First-principles data

| compound | symmetry | system | method | remark | result | measured |
|---|---|---|---|---|---|---|
| Pt₂GeSi | #26 | - | r²SCAN | - | density of electronic states g(E) within roughly 0.2 eV on either side of the Fermi level 0.229 states/eV per atom | - |
| Ta₂WAl | #123 | - | LDA | - | lowest zone-center optical phonon frequency (negative if imaginary) 118.7 cm⁻¹ | - |
| ScMn2In4 | I4/mmm | - | r²SCAN | - | formation energy from the elements -0.1 eV per atom | - |
| RhPt₈ | #139 | - | GGA-PBEsol | - | lowest zone-center optical phonon frequency (negative if imaginary) 105.1 cm⁻¹ | - |
| A15 Mo3Sn | Pm-3n | - | GGA-PBEsol | - | ν_VRH 0.295; v_L (polycrystal) 6.081 km s⁻¹; aggregate shear-wave velocity V_S 3.279 km s⁻¹; Debye temperature derived from elastic moduli 430.2 K | - |
| V₂CoIrSi₂ | #115 | uniaxial strain ∥ [110]: +2% | HSE | - | calculated band gap 1.2 eV | - |
| Y2Ni3RhB4C2 | C222 | - | GGA-PBEsol | - | density of electronic states g(E) within roughly 0.4 eV on either side of the Fermi level 0.286 states/eV per atom | - |
| Na₂AuCoO₄ | #6 | (100) in-plane biaxial strain of -2% | GGA-PBEsol | - | magnetization M 0.0 Bohr magnetons per atom | - |
| HfTa3Nb4 | Cmmm | - | LDA | - | density of electronic states g(E) within roughly 0.2 eV on either side of the Fermi level 1.599 states/eV per atom | - |
| RuMnIr6 | P4/mmm | - | PET-OMat-S (machine-learned potential) | - | Debye temperature derived from elastic moduli 431.4 K | - |
| PrAlH₆ | #166 | - | TASK | - | maximum local spin moment 1.846 Bohr magnetons | - |
| MgAg₂SnTe₄ | #39 | - | HSE | - | relative energy vs. I4̄ ordering 7.114 meV per atom | - |
| SrRuFeO₆ | #163 | (0001) in-plane biaxial strain of -4.5% | HSE | - | a 4.769 angstrom; c-axis length 11.33 angstrom; ρ 5.069 g cm⁻³; average nearest-neighbour interatomic distance 1.899 angstrom; minimum distance from Ru to its nearest neighbors 1.905 angstrom; longest center-to-vertex distance in the Ru coordination polyhedron 1.905 angstrom | - |
| Mg₂ZrAu | #139 | - | WC | - | density of electronic states g(E) within roughly 0.2 eV on either side of the Fermi level 0.411 states/eV per atom | - |
| YAuOTe | #67 | constrained to the YAuOSe lattice | GW (G₀W₀@r²SCAN) | - | calculated band gap 0.4 eV | - |
| CsCl-type USb | - | - | GGA-PBEsol | - | formation energy from the elements -0.1 eV per atom | USb (Fm-3m): formation enthalpy -138.5 kJ/mol (298.15 K, direct reaction calorimetry) |
| MgLu2HfO6 | R3 | - | WC | - | mean atomic volume 12 Å³ per atom | - |
| Ag2Cr3TaS8 | R-3m | spins up-up-down | sX-LDA | - | maximum local spin moment 3.401 Bohr magnetons | - |
| Li2HgSiS3Se | P1 | - | HSE | - | ρ 3.991 g cm⁻³; average nearest-neighbour interatomic distance 2.280 angstrom | - |
| SiO₂ | #19 | (010) in-plane biaxial strain of +2% | TPSSh | - | calculated minimum direct energy gap 7.016 eV | unstrained SiO2 (P42/mnm): optical gap 8.75 eV (single crystal, 290 K, optical absorption threshold) |
| Cu3AsS4 | I-42m | +2.4% biaxial strain in the (100) plane | HSE | doubtful | calculated band gap 0.7 eV | unstrained Cu3AsS4 (I-42m): band gap 1.2 eV |
| V₂ReS₆ | #8 | constrained to the Ta₂ReS₆ lattice | r²SCAN+D3(BJ) | - | density of electronic states g(E) within roughly 0.2 eV on either side of the Fermi level 0.416 states/eV per atom; shear modulus (VRH average) 29.83 GPa; modulus of elasticity (Hill average) 69.45 GPa; ν_VRH 0.164 | - |
| tetragonal CsO₂ | - | (001) in-plane biaxial strain of -1.2% | optB88-vdW | - | average Fermi velocity 0.975 10⁵ m/s; elastic strain energy 1.577 meV per atom; mean in-plane stress σ_∥ (positive = tensile) -0.944 GPa | - |
| VS₂H | #160 | - | optB88-vdW | - | reciprocal of the direction-averaged inverse hole effective mass 2.678 m_0 | - |